CaMg2N2 (P-3m1, trigonal)
functional: r2SCAN
shear modulus: 82.2 GPa
Young modulus: 198 GPa

CoFeSi2W2 (Ama2, orthorhombic), no spin
functional: r2SCAN
shear modulus: 170 GPa
Young modulus: 430 GPa

AsAuTl (P2_1/c, monoclinic)
functional: r2SCAN+rVV10
shear modulus: 9.9 GPa
Young modulus: 27.5 GPa

AuSiY (P6_3/mmc, hexagonal)
functional: r2SCAN
shear modulus: 52 GPa
Young modulus: 135 GPa

BaGe2Pd2 (I4/mmm, tetragonal)
functional: r2SCAN
shear modulus: 22 GPa
Young modulus: 58 GPa

CuO (I4/mmm)
functional: PBE
shear modulus: 33 GPa
Young modulus: 87 GPa
observed: CuO (C2/c): shear modulus 47 GPa (polycrystal, measured elastic data extrapolated to full density), Young's modulus 125 GPa (polycrystal, measured elastic data extrapolated to full density)

O6SY2 (C2/c, monoclinic)
functional: r2SCAN
shear modulus: 52 GPa
Young modulus: 139 GPa

V (Im-3m)
functional: PBE
shear modulus: 35 GPa
Young modulus: 100 GPa
observed: shear modulus 46.7 GPa (A2), Young's modulus 130 GPa (bcc)

GeSbV6 (Pm-3, cubic)
functional: r2SCAN
shear modulus: 78 GPa
Young modulus: 207 GPa

AgBiSe2 (P6_3mc, hexagonal)
functional: r2SCAN+rVV10
shear modulus: 15 GPa
Young modulus: 41 GPa

B3O4S3Si2 (C2/m, monoclinic)
functional: r2SCAN+rVV10
shear modulus: 40 GPa
Young modulus: 97 GPa

Th2Si (I4/mcm)
functional: r2SCAN
shear modulus: 44 GPa
Young modulus: 112 GPa

BeB2C2 (P-4m2)
functional: PBE
shear modulus: 294 GPa
Young modulus: 653 GPa

C2CaMgO6 (R-3c, rhombohedral)
functional: r2SCAN
shear modulus: 39 GPa
Young modulus: 103 GPa
observed: C2CaMgO6 (dolomite, R-3): Young's modulus 116.6 GPa; C2CaMgO6 (R-3): shear modulus 45.7 GPa (295 K, Voigt-Reuss-Hill average of measured elastic constants)

ReSeTe (F-43m, cubic)
functional: r2SCAN
shear modulus: 49 GPa
Young modulus: 123 GPa

ThOsGe3 (I4mm)
functional: r2SCAN
shear modulus: 53 GPa
Young modulus: 139 GPa

AlLiPt2 (I4/mmm, tetragonal)
functional: r2SCAN
shear modulus: 82 GPa
Young modulus: 212 GPa

HfIr3 (Pm-3m)
functional: PBE
shear modulus: 153.2 GPa
Young modulus: 388 GPa

Al3Pd2PtY3 (P-62m, hexagonal), no spin
functional: r2SCAN
shear modulus: 38 GPa
Young modulus: 102 GPa

jadeite (AlNaO6Si2)
functional: PBE
shear modulus: 77 GPa
Young modulus: 191 GPa
observed: shear modulus 85 GPa (jadeite, single crystal, 298 K, isotropic average)

KNbO8V2 (Pnma, orthorhombic)
functional: r2SCAN+rVV10
shear modulus: 27 GPa
Young modulus: 73 GPa

orthorhombic BeN2Si
functional: r2SCAN+rVV10
shear modulus: 188 GPa
Young modulus: 447 GPa

B6Mo2V3 (Cmmm, orthorhombic)
functional: r2SCAN
shear modulus: 223 GPa
Young modulus: 539 GPa

K2ZnPb (Cmcm)
functional: r2SCAN+rVV10
shear modulus: 8 GPa
Young modulus: 22 GPa

Ga2GePd6 (P-62m, hexagonal)
functional: PBE
shear modulus: 28 GPa
Young modulus: 79 GPa

Al5CoZr (P4/mmm, tetragonal)
functional: r2SCAN
shear modulus: 87 GPa
Young modulus: 211 GPa

ScThTe2 (P63/mmc)
functional: r2SCAN
shear modulus: 35.9 GPa
Young modulus: 93 GPa

CuI3Mn (C222_1, orthorhombic)
functional: r2SCAN+rVV10
shear modulus: 10 GPa
Young modulus: 25 GPa

GeTe2Ti5 (I4/mcm, tetragonal)
functional: r2SCAN
shear modulus: 62 GPa
Young modulus: 161 GPa

OsScSi (P-62m, hexagonal)
functional: r2SCAN
shear modulus: 127 GPa
Young modulus: 312 GPa

PaFe2P2 (I4/mmm)
functional: r2SCAN
shear modulus: 138 GPa
Young modulus: 341 GPa

ZrTi2Nb (Pmmn)
functional: PBE
shear modulus: 32 GPa
Young modulus: 88 GPa